First-principles data

## AlH₃ (R3̄c, no. 167), at 1.5 GPa
DFT-PBEsol results
arithmetic mean of the Voigt and Reuss shear moduli: 50.93 GPa
isotropic Young's modulus in the Voigt–Reuss–Hill (VRH) scheme: 111.2 GPa
elastic tensor component C11: 99.61 GPa
elastic tensor component C12: -3.45 GPa
elastic tensor component C13: 24.08 GPa

## BN (P6̄m2, no. 187), at 6 GPa
rev-vdW-DF2 results
arithmetic mean of the Voigt and Reuss shear moduli: 116.3 GPa
isotropic Young's modulus in the Voigt–Reuss–Hill (VRH) scheme: 288.6 GPa
elastic tensor component C11: 998.6 GPa
elastic tensor component C12: 243.2 GPa
elastic tensor component C13: 6.26 GPa
observed: BN (cubic, F-43m) at ambient pressure: shear modulus = 405 GPa (polycrystal, 298 K); BN (phase not stated) at ambient pressure: Young's modulus = 33.8 GPa (ceramic, 298 K, perpendicular to grain)

## ordered Si₀.₅Ge₀.₅ (P3̄m1, no. 164)
DFT-PBEsol results
arithmetic mean of the Voigt and Reuss shear moduli: 52.59 GPa
isotropic Young's modulus in the Voigt–Reuss–Hill (VRH) scheme: 129.7 GPa
elastic tensor component C11: 158.2 GPa
elastic tensor component C12: 50.63 GPa
elastic tensor component C13: 31.32 GPa
elastic tensor component C33: 186.3 GPa

## Mg₃BaS₄ (Pm3̄m, no. 221)
DFT-PBEsol results
arithmetic mean of the Voigt and Reuss shear moduli: 37.33 GPa
isotropic Young's modulus in the Voigt–Reuss–Hill (VRH) scheme: 93.29 GPa
highest Γ-point phonon frequency of the simulation cell: 357.4 cm-1
Poisson's ratio (Voigt–Reuss–Hill average): 0.250
longitudinal sound velocity vl (polycrystalline): 5.945 km/s
polycrystalline shear wave velocity: 3.434 km/s

## GaYN₂ (P3m1, no. 156), -1% equibiaxial strain in (0001)
DFT-PBEsol results
arithmetic mean of the Voigt and Reuss shear moduli: 35.98 GPa
isotropic Young's modulus in the Voigt–Reuss–Hill (VRH) scheme: 99.10 GPa
elastic tensor component C11: 195.6 GPa
elastic tensor component C12: 93.26 GPa
elastic tensor component C13: 108.5 GPa

## Cu (Fm-3m)
EAM (force field) results
arithmetic mean of the Voigt and Reuss shear moduli: 47.96 GPa
isotropic Young's modulus in the Voigt–Reuss–Hill (VRH) scheme: 128.9 GPa
elastic tensor component C11: 170.0 GPa
elastic tensor component C12: 121.8 GPa
elastic tensor component C44: 75.80 GPa
Poisson's ratio (Voigt–Reuss–Hill average): 0.344
observed: shear modulus = 44.1 GPa (polycrystal, 298 K, annealed), Young's modulus = 117 GPa (fcc), C11 = 168 GPa (fcc, single crystal, 298 K), C12 = 121.4 GPa (A1, single crystal, 298 K, adiabatic), C44 = 75.1 GPa (A1, single crystal, 298 K, adiabatic), Poisson's ratio = 0.36 (>99.95% purity)

## wurtzite BP, -2.4% equibiaxial strain in (112̄0)
DFT-PBEsol results
arithmetic mean of the Voigt and Reuss shear moduli: 171.7 GPa
isotropic Young's modulus in the Voigt–Reuss–Hill (VRH) scheme: 399.9 GPa
strain-induced change in total energy: 19.88 meV atom⁻¹
half-trace of the in-plane stress tensor (compression negative): -11.89 GPa
Poisson's ratio (Voigt–Reuss–Hill average): 0.165
observed: unstrained BP (F-43m): shear modulus = 136 GPa, Young's modulus = 362 GPa (polycrystal, nanoindentation), Poisson's ratio = 0.19

## ordered Ta₀.₅Nb₀.₅C (P4/mmm, no. 123), 1:1 superlattice
MACE-MPA-0 (machine-learned potential) results
arithmetic mean of the Voigt and Reuss shear moduli: 199.2 GPa
isotropic Young's modulus in the Voigt–Reuss–Hill (VRH) scheme: 504.9 GPa
Poisson's ratio (Voigt–Reuss–Hill average): 0.268
longitudinal sound velocity vl (polycrystalline): 7.577 km/s
polycrystalline shear wave velocity: 4.268 km/s
Debye temperature from elastic wave velocities: 629.8 K